With mBJ, we obtain for ordered In0.5Ga0.5N [P3m1, no. 156] a computed bandgap of 1.21 eV. When In0.5Ga0.5N (alloy, wurtzite, P63mc) is measured, the band gap is 1.75 eV (film, 295 K, optical absorption).
Calculations on BiClMn2 [P3m1, no. 156] (at 1.5 GPa) with PBEsol+U yield a net magnetization of 0.00 μB per atom.
Calculations on wurtzite MgTe (under biaxial strain of -4.5% in the (0001) plane) with DFT (PBEsol) yield a volume of 31.7 Å^3/atom. As measured, unstrained MgTe (P63mc) has a volume of 33.00 Å³/atom (diffraction).
Calculations on a nanosheet of PtS2 with HSE06@PBE yield a computed bandgap of 2.54 eV.
Calculations on Cu2Ge2HfTi [I4mm, no. 107] (under biaxial strain of +3.6% in the (110) plane) with SevenNet-0 (machine-learned potential) yield a volume of 16.5 Å^3/atom.
Calculations on MoN2Nb [P-3m1, no. 164] with MACE-MPA-0 (machine-learned potential) yield a formation enthalpy of -0.66 eV/atom.
Calculations on Ga4AsN3 [P-43m] with PET-OMAD-S (machine-learned potential) yield a volume of 13.8 Å^3/atom.
Calculations on GeN2OSi [P2_1, no. 4] with DFT-LDA yield an effective mass of electrons of 0.43 m_e.
With DFT (PBEsol), we obtain for ordered In0.5Al0.5Bi [R3m, no. 160] (under biaxial strain of -0.8% in the (0001) plane) a strain component in the direction normal to (0001) of 0.548 %.
With DFT (PBEsol), we obtain for AgAs2CuLi4 [R3m, no. 160] (remark: doubtful: it includes the strain energy of another functional's geometry) a formation enthalpy of -0.47 eV/atom.
With r2SCAN meta-GGA, we obtain for Ca2Ni2SiO7 [P-421m] a maximum spin magnetic moment on a single atom of 1.870 μ_B.
With DFT (PBEsol), we obtain for Co [Fm-3m, no. 225] (under biaxial strain of -2.4% in the (001) plane) a volume of 10.2 Å^3/atom. As measured, unstrained Co (Fm-3m) has a volume of 11.13 Å³/atom (diffraction).
Calculations on CoHf2Pt2Si4 [Imm2, no. 44] (lattice fixed to that of Hf2CoNi2Si4) with DFT (PBE) yield an average nearest-neighbor distance of 2.380 Å and an average Pt-site bond length (first coordination sphere) of 2.589 Å.
Calculations on ordered NiGe0.25Si0.75 [Pm, no. 6] (lattice fixed to that of Pt4GeSi3) with DFT (PBEsol) yield an average DOS within approximately ±0.2 eV of the Fermi level of 0.364 states/eV per atom.
Calculations on ordered In0.75Al0.25N [P-43m, no. 215] (lattice fixed to that of Ga3AlN4) with DFT (PBE) yield a computed bandgap of 1.30 eV.
Calculations on AlN3Sc2 [Immm, no. 71] with r²SCANh yield a computed bandgap of 1.53 eV.
Calculations on Na2O4SnSr [P-6m2, no. 187] (uniaxial strain ε = -0.8% along [0001]) with GW (G0W0@PBE) yield a computed bandgap of 1.83 eV.
Calculations on Ba2Sr2Co3F14 [P-62m] with PBE+U yield a formation enthalpy of -3.40 eV/atom.
Calculations on BaHfSe2 [R3m, no. 160] with DFT (PBEsol) yield a formation enthalpy of -0.94 eV/atom.
With DFT (PBEsol), we obtain for cubic GaN (uniaxial strain ε = +0.5% along [111]) a volume of 11.4 Å^3/atom. Measurements on unstrained GaN (P63mc) find a volume of 11.52 Å³/atom (diffraction).
With DFT (PBEsol), we obtain for Cd3In2O8Sn [Cm, no. 8] (under biaxial strain of -0.8% in the (010) plane) an elastic strain energy of 0.904 meV atom⁻¹ and an average in-plane normal stress (+ tensile, − compressive) of -1.135 GPa.
With DFT (PBE), we obtain for NiO6Si2Zn [C2/c, no. 15] a volume of 11.2 Å^3/atom.
With PET-OMAD-S (machine-learned potential), we obtain for Al4CuRh [I422, no. 97] (uniaxial strain ε = +3.6% along [001]) a volume of 15.1 Å^3/atom.
Calculations on InN5Sc2Y2 [R3m, no. 160] with PET-OMat-S (machine-learned potential) yield a volume of 13.1 Å^3/atom.
With DFT (PBEsol), we obtain for Zn3TeO6 [R3] a computed direct gap E_g,dir of 1.202 eV.
Calculations on HfO5W [Pmn2_1, no. 31] with DFT (PBE) yield a volume of 14.6 Å^3/atom.
With DFT (PBE), we obtain for Fe4Si4Sm3 [Immm, no. 71] a formation enthalpy of -0.48 eV/atom.
Calculations on In2Al5AsSb4P2 [Cm] with MACE-MPA-0 (machine-learned potential) yield a volume of 27.3 Å^3/atom.
Calculations on NiTi2 [Fm-3m, no. 225] with SevenNet-l3i5 (machine-learned potential) yield a Voigt–Reuss–Hill shear modulus of 12.26 GPa, a modulus of elasticity (Hill average) of 35.09 GPa, a C11 of 125.7 GPa, a C12 of 65.44 GPa, a C44 of 6.02 GPa and a VRH Poisson's ratio of 0.432.
With DFT (PBE), we obtain for HfN5V4 [I4/mmm, no. 139] (at 3 GPa) an a of 2.972 Å, a lattice constant c of 21.34 Å, a crystallographic density D_x of 7.965 g/cm³, an average nearest-neighbor distance of 2.021 Å and an average distance from the V site to its 6 nearest neighbors of 2.113 Å.
With PBE+U, we obtain for BaGe3MnO9 [P-6c2, no. 188] a formation enthalpy of -2.27 eV/atom.
With DFT (PBE), we obtain for BaO6SrTi2 [Amm2, no. 38] a volume of 12.8 Å^3/atom.